NaZr2(AsO4)3 (R-3c): calculated and measured properties

Volume: calculated: DFT-r2SCAN 15.67 Å³/atom | expt.: 15.52 Å³/atom (diffraction)